1. ScPdGa (space group Pnma): DFT-r2SCAN volume per atom 17 A^3/atom
2. In4GaAs4Sb (space group Imm2): SevenNet-l3i5 (machine-learned potential) lowest optical-branch frequency at the BZ center (negative for an imaginary mode) 34.15 cm⁻¹
3. Zn4Hf3SnO12 (space group P-1): DFT-r2SCAN computed bandgap energy 3.3 eV
4. FeBi2 (space group I4/mcm), (101) slab, slab thickness = 8.7 Å: HSE12 (remark: doubtful: it includes the strain energy of another functional's geometry) surface energy σ 0.4 J/m^2
5. alpha-V2O5 (space group Pmmn): rVV10 volume per atom 13 A^3/atom; vs observed: volume 12.65 Å³/atom (diffraction)
6. TaSi7C8 (space group Cm), neutral Si-site vacancy (V_Si) (site 6 of 7), supercell size: 32 atoms, reference: pure elements: MS0 (remark: doubtful: it includes the strain energy of another functional's geometry) defect formation enthalpy ΔH_f 5.3 eV
7. RuCo2Ni3Al6 (space group P2/m), In substituting for Al (site 2 of 3), 4.17% In: HISS average DOS within approximately ±0.4 eV of the Fermi level 0.235 states/eV per atom, spin polarization near E_F 3.74 %, total magnetic moment per cell 10.21 Bohr magnetons, largest on-site spin moment 1.486 Bohr magnetons
8. NiCu5 (space group P-3m1), (11-20) slab, slab thickness = 3.8 Å: WC computed bandgap energy 0.0 eV
9. Fe5Co4Ni (space group P4/m), (110) surface, 8.8 Å film: DFT-HSE06 computed bandgap energy 0.0 eV
10. Zr3SiN (space group Cmcm), (100) slab, slab thickness = 3.4 Å: DFT-r2SCAN surface energy σ 2.0 J/m^2
11. MgHf2Ir3 (space group P4/mmm), (101) slab, slab thickness = 9.0 Å: MS0 computed bandgap energy 0.0 eV
12. GaAl5P4As2 (space group Cm), neutral As vacancy (next to 2 Al and 2 Ga), 36-atom cell: B3LYP (remark: doubtful) total magnetic moment per cell 1 Bohr magnetons
13. ZrNb5C5 (space group P-1), Hf-for-Nb substitution (Hf_Nb) (site 2 of 3), on 1 of 15 sublattice sites: DFT-r2SCAN average DOS within approximately ±0.4 eV of the Fermi level 0.353 states/eV per atom
14. Zr4N5, (100) thin film, with a thickness of about 11 Å: SOGGA work function 2.4 eV
15. UMoB4 (space group Cmmm): DFT-PBEsol (remark: doubtful) net magnetization 0.1 Bohr magnetons per atom
16. Ta2Te3 (space group P2_1/m): DFT-r2SCAN formation energy from the elements -0.4 eV/atom
17. HgWO4 (space group C2/c), N-for-O substitution (N_O) (4-fold site), on 1 of 16 sublattice sites: CAM-B3LYP computed maximum gap around the Fermi energy 5.461 eV, computed E_LUMO − E_HOMO 5.461 eV, total magnetic moment per cell 1 Bohr magnetons, largest on-site spin moment 0.730 Bohr magnetons
18. Ni2ZnSn3Pb (space group Cm): MACE-MPA-0 (machine-learned potential) volume per atom 21 A^3/atom
19. LiSr3Ru2O9 (space group P-3), Ca-for-Sr substitution (Ca_Sr) (site 1 of 2), on 1 of 9 sublattice sites: optB88-vdW (remark: doubtful: it includes the strain energy of another functional's geometry) energy of substitution 0.5 eV
20. UHg2 (space group P6/mmm): DFT-HSE06 average DOS within approximately ±0.2 eV of the Fermi level 0.330 states/eV per atom, spin polarization near E_F 4.94 %, largest on-site spin moment 2.723 Bohr magnetons
21. LaIr4Ge6, (001) thin film, ~9 Å thick, indexed on the ordered crystal's axes, outermost Ge replaced by Si: rev-vdW-DF2 work function 5.1 eV
22. NaTaOCl4, sheet: SCAN computed maximum gap around the Fermi energy 3.315 eV, computed E_LUMO − E_HOMO 3.315 eV
23. La3Y5S8 (space group R-3m), Se-for-S substitution (Se_S) (next to 2 La and 4 Y), on 1 of 16 sublattice sites: DFT-r2SCAN average DOS within approximately ±0.4 eV of the Fermi level 0.478 states/eV per atom
24. Co5PdHfGe4 (space group Amm2): WC average DOS within approximately ±0.4 eV of the Fermi level 0.751 states/eV per atom